At the GGA-PBEsol level, AlB2-type magnesium diboride shows a cell volume per atom of 9.5 Å^3/atom. In the lab, MgB2 (P6/mmm) shows a volume of 9.68 Å³/atom (diffraction).
At the r2SCAN meta-GGA level, InAl<sub>3</sub>Sb<sub>2</sub>As<sub>2</sub> [Cm] (+1.6% biaxial strain in (010), no Poisson relaxation) shows a lowest optical-branch frequency at the BZ center (negative for an imaginary mode) of 45.28 cm⁻¹.
According to PET-MAD-S 1.6 (machine-learned potential), CaCuZnAl [R3m] has a compression modulus of 55 GPa.
At the r2SCAN+D3(BJ) level, Ti<sub>3</sub>N<sub>2</sub> [R-3c] shows an E<sub>form</sub> of -1.69 eV atom⁻¹.
At the HSE06 hybrid DFT level, Mg2ScWSO5 [P1] shows a cell volume per atom of 12.3 Å^3/atom.
At the r2SCAN meta-GGA level, PNO [P3<sub>2</sub>] shows a cell volume per atom of 11.1 Å^3/atom.
At the MACE-MPA-0 (machine-learned potential) level, Sr<sub>2</sub>Al<sub>3</sub>Zn [R-3m] shows an E<sub>form</sub> of -0.24 eV atom⁻¹.
According to r2SCAN meta-GGA, Nb<sub>4</sub>WC<sub>2</sub>N<sub>3</sub> [P-6m2] has a N(E) within ~0.2 eV of E<sub>F</sub> of 0.345 states/eV per atom.
At the PET-MAD-S 1.6 (machine-learned potential) level, MgTa<sub>2</sub>Sn [P4/mmm] shows a lowest optical-branch frequency at the BZ center (negative for an imaginary mode) of 131.8 cm⁻¹.
At the TASK level, cadmium carbodiimide (CdCN<sub>2</sub>) [R-3m] shows a theoretical direct band gap of 4.109 eV.
According to HSE06 hybrid DFT, Ti<sub>4</sub>PtAg [Cmmm] (remark: doubtful: it relaxed to a cell whose proportions differ from the given one's by over 8%) has a Θ<sub>D</sub> (elastic) of 328.7 K.
At the GGA-PBEsol level, BaCa [Pm-3m] shows a cell volume per atom of 49.5 Å^3/atom.
According to GGA-PBEsol, SrMgIn<sub>2</sub>Zn<sub>2</sub> [P-3m1] has an E<sub>form</sub> of -0.24 eV atom⁻¹.
At the DD-RSH-CAM level, chalcopyrite ZnSiSb<sub>2</sub> shows a theoretical direct band gap of 1.214 eV.
According to HSE06 hybrid DFT, Na<sub>2</sub>H<sub>2</sub>ClF<sub>3</sub> [Pm] (ε<sub>biax</sub> = +3% in the (001) plane) has a lowest optical-branch frequency at the BZ center (negative for an imaginary mode) of 60.61 cm⁻¹.
According to GGA-PBEsol, Ca<sub>3</sub>GeO<sub>5</sub> [P-43m] has a lowest optical-branch frequency at the BZ center (negative for an imaginary mode) of 152.4 cm⁻¹, a mean electronic dielectric constant ε<sub>∞</sub> of 3.609, an orientationally averaged refractive index in the long-wavelength limit of 1.900 and a birefringence n<sub>∥</sub> − n<sub>⊥</sub> relative to the optic axis of 0.000.